Mn2Cu9Sb (P4/mmm) | PBEsol | magnetization M: 0.69 Bohr magnetons per atom
CdClI (C2/m) | DD-PBE0 | calculated band-gap energy: 4.02 eV
Sr2HgAsSb (Cmc21), +1% biaxial strain in the (001) plane, other dimensions held | HSE06 | calculated minimum direct band gap: 0.424 eV | strain energy per atom: 1.812 meV/atom | half-trace of the in-plane stress tensor (compression negative): 0.982 GPa
weberite-type Ag2O7Te2 | r2SCAN | average volume per atom: 12.8 Å³ per atom
MoWS2Te2 (P-6m2) | LDA (remark: doubtful: it includes the strain energy of another functional's geometry) | formation enthalpy: -0.58 eV atom⁻¹
RuW2 (P-3m1), in the V2Ru lattice | PBEsol | electronic density of states near the Fermi level (within about 0.2 eV): 0.900 states/eV per atom | arithmetic mean of the Voigt and Reuss shear moduli: 122.4 GPa | isotropic Young's modulus in the Voigt–Reuss–Hill (VRH) scheme: 342.8 GPa | elastic stiffness c11: 815.5 GPa | elastic stiffness c12: 519.3 GPa | elastic stiffness c13: 391.7 GPa
CaCo2Ge2 (I4/mmm), in the CaCo2Sn2 lattice | PBEsol | magnetization M: 0.06 Bohr magnetons per atom
cubic perovskite strontium ferrate(IV) | optPBE-vdW | calculated band-gap energy: 0.00 eV [lab value: SrFeO3 (Pm-3m): band gap 0.0 eV (film, ellipsometry)]
Ag2Zn3Al3 (R32) | r2SCAN | formation enthalpy: 0.01 eV atom⁻¹
Hf2PtS2Se4 (Cm), uniaxial strain ε = +1% along [001] | r2SCAN+D3(BJ) | first-shell Se bond distance (max.): 2.711 angstrom | mean transverse normal strain: -0.277 %
NbTe (P63/mmc), -1% biaxial strain in the (11-20) plane | TPSS | calculated band-gap energy: 0.00 eV
Al5Cu3 (Pmmm) | MACE-MPA-0 (machine-learned potential) | formation enthalpy: -0.08 eV atom⁻¹
HfZrTaSe6 (P3m1), -0.5% biaxial strain in the (0001) plane | r2SCAN+D3(BJ) | a-axis lattice constant: 3.655 angstrom | lattice parameter c: 18.63 angstrom | mass per unit volume: 7.123 g/cm³ | mean nearest-neighbour distance: 2.644 angstrom | shortest Zr–neighbor distance in the first coordination shell: 2.663 angstrom | first-shell Zr bond distance (max.): 2.665 angstrom
wurtzite-derived zinc silicon nitride | HSE06 | a-axis lattice constant: 5.240 angstrom | lattice parameter b: 6.267 angstrom | lattice parameter c: 5.022 angstrom | mass per unit volume: 4.893 g/cm³ | mean nearest-neighbour distance: 1.812 angstrom | shortest N–neighbor distance in the first coordination shell: 1.732 angstrom [lab value: a = 5.246, b = 6.28, c = 5.022 Å (powder XRD, on the paper's own axes)]
Ca4ClIP2 (R-3m) | PET-MAD-S 1.6 (machine-learned potential) | formation enthalpy: -1.81 eV atom⁻¹
Al2N8Sc3Y3 (R3m), uniaxial strain ε = -0.75% along [1-100] | PET-OMAD-S (machine-learned potential) | average volume per atom: 11.5 Å³ per atom
BiO6RbV2 (I-42m) | PBEsol (remark: doubtful) | formation enthalpy: -2.01 eV atom⁻¹
HgSnBi2 (P42/mmc) | HSE06 (remark: doubtful: it includes the strain energy of another functional's geometry) | relative energy E_rel (reference: Fm-3m ordering): -0.699 meV/atom
NbMoSe4 (P-3m1), -3% uniaxial strain along [11-20] | r2SCAN+D3(BJ) | a-axis lattice constant: 3.376 angstrom | lattice parameter c: 25.90 angstrom | mass per unit volume: 6.690 g/cm³ | mean nearest-neighbour distance: 2.546 angstrom | shortest Mo–neighbor distance in the first coordination shell: 2.525 angstrom | first-shell Mo bond distance (max.): 2.553 angstrom
CdCoSe2 (P-4m2) | rVV10 (remark: not the ground state) | average volume per atom: 24.3 Å³ per atom
MnNi5RhTa (Pmmm) | PBEsol+DMFT | largest paramagnetic-state d-shell local moment at long times: 3.660 μB | largest unscreened (instantaneous) d-shell local moment: 3.800 μB
barium lithium orthosilicate (I-42m), in the Li2BaGeO4 lattice | HLE16 | direction-averaged hole mass m_h (harmonic mean): 1.807 m_e
triiron carbide (P6322), -0.75% (0001) biaxial strain | PBEsol | magnetization M: 1.34 Bohr magnetons per atom [lab value: unstrained Fe3C (cementite, Pnma): saturation moment per atom 1.2 μB (291 K, average per Fe atom at 18 C)]
Pt2Se3Te3Zr (P31m) | HSE06+D3(BJ) | calculated band-gap energy: 0.84 eV
Ba2OTe (P4/nmm), -2% (001) biaxial strain | r2SCAN | electron band mass: 0.38 m_e
C2SiW (P63mc), in the TiSiC2 lattice | SCAN | electronic density of states near the Fermi level (within about 0.2 eV): 0.512 states/eV per atom
SrPbSn2O6 (I-42m), +1.5% biaxial strain in the (100) plane | WC | calculated band-gap energy: 1.46 eV
CH2ClI (Pna21) | r2SCAN | electron band mass: 1.37 m_e
Hg2Mg3SeTe4 (R3m), -2% (0001) biaxial strain | r2SCAN | average volume per atom: 32.2 Å³ per atom
D022 GaMn3, 4 GPa | BEEF-vdW (remark: doubtful: it includes the strain energy of another functional's geometry) | enthalpy difference with respect to the P63/mmc structure: -112.4 meV/atom
ScGaN2 (P3m1), at 3 GPa | r2SCAN | direction-averaged hole mass m_h (harmonic mean): 2.376 m_e
CGe5Si4 (Imm2), -1.5% (001) biaxial strain | PBEsol | average volume per atom: 18.8 Å³ per atom